Calculations on CdMg<sub>2</sub>O<sub>3</sub> (space group Immm, no. 71) ((001) biaxial strain, ε = -3%) with optB88-vdW yield a theoretical band gap of 1.84 eV.
In experiments on InAs0.50Sb0.50 (alloy, zinc blende, F-43m), the band gap is 0.11 eV (film, 5 K, magneto-infrared transmission). Calculations on In<sub>2</sub>AsSb (space group Cc, no. 9) with DFT (PBE) yield a theoretical band gap of 0.00 eV.
With DFT (PBE), we obtain for a nanosheet of Mo<sub>2</sub>SeS<sub>3</sub> (-1.6% uniaxial strain along the shortest lattice vector) a theoretical band gap of 1.80 eV.
With rev-vdW-DF2, we obtain for AlGa<sub>2</sub>LuS<sub>6</sub> (space group R3, no. 146) ((0001) biaxial strain, ε = +4.5%) a theoretical band gap of 0.87 eV.
With HSE06@PBE, we obtain for SiGeC<sub>14</sub> (space group Imm2, no. 44) ((001) biaxial strain, ε = +1.5%) a theoretical band gap of 2.71 eV.
With DFT (PBE), we obtain for Ga<sub>3</sub>InAs<sub>2</sub>Sb<sub>2</sub> (space group Cmm2, no. 35) ((001) biaxial strain, ε = -1%) a theoretical band gap of 0.00 eV.
With DFT (PBEsol), we obtain for GeSi<sub>2</sub>O<sub>6</sub> (space group C222, no. 21) a theoretical band gap of 4.33 eV.
With HSE06@PBE, we obtain for Rb<sub>2</sub>ClBr (space group P4/mmm, no. 123) ((001) biaxial strain, ε = +1.5%) a theoretical band gap of 5.14 eV.